DFT results

We ran PBEsol0 on tetragonal perovskite BaTiO3 (+0.8% (110) biaxial strain) and found that its theoretical VBM–CBM gap is 3.91 eV. Measurements on unstrained BaTiO3 (perovskite, P4mm) find a band gap of 3.22 eV.
When ordered CdTe0.5Se0.5 in P4/mmm is calculated with HSE06, the theoretical VBM–CBM gap is 0.00 eV.
When Sc4GeO8 in C2/m is calculated with rSCAN, the theoretical VBM–CBM gap is 3.90 eV.
When Sc2Ge2Te5 in P-3m1 is calculated with HSE06, the theoretical VBM–CBM gap is 1.04 eV.
We ran HSE06@PBE on ordered W0.5Mo0.5Se2 in P-6m2 and found that its theoretical VBM–CBM gap is 1.20 eV. Experiment gives W0.5Mo0.5Se2 (monolayer, P63/mmc) an optical gap of 1.63 eV (monolayer, 12 K, photoluminescence).
We ran revPBE on InGaAl2O6 in R3 and found that its theoretical VBM–CBM gap is 3.23 eV.
We ran r2SCAN on Cs2TaNbO6 in P4/mmm and found that its theoretical VBM–CBM gap is 1.69 eV.
We ran MS2 on In3Ge in Fm-3m and found that its theoretical VBM–CBM gap is 0.00 eV.
We ran PBE0 on ordered GaP0.25As0.75 in R3m and found that its theoretical VBM–CBM gap is 1.91 eV. Experiment gives GaP0.25As0.75 (alloy, F-43m) a band gap of 1.72 eV (film, photoluminescence).
We ran PBE on Ba2TiNbS6 in P-3m1 (-1.6% strain applied along the [1-100] axis) and found that its theoretical VBM–CBM gap is 0.00 eV.
We ran PBEsol+D3(BJ) on demicheleite-(I) (BiSI) in Pnma and found that its theoretical VBM–CBM gap is 1.64 eV. Experimentally, it has a band gap of 1.63 eV (band-edge photoluminescence peak at room temperature).
We ran PBE0@PBE on Sn4S2SeTe in Pm (+0.5% biaxial strain in the (100) plane) and found that its theoretical VBM–CBM gap is 1.48 eV.
When W2Mo2S5Se3 in P3m1 (+3.6% (0001) biaxial strain, out-of-plane dimension fixed) is calculated with r2SCAN+rVV10, the theoretical VBM–CBM gap is 0.00 eV.
When Ti4CoNi3Si4 in Pm (-2% biaxial strain in the (001) plane) is calculated with SCAN, the theoretical VBM–CBM gap is 0.00 eV.
We ran HSE06 on a 2D slab of Mo2S2SeTe and found that its theoretical VBM–CBM gap is 1.79 eV.
We ran SCAN on In5AlP4As2 in P3m1 (-1% (0001) biaxial strain) and found that its theoretical VBM–CBM gap is 0.78 eV.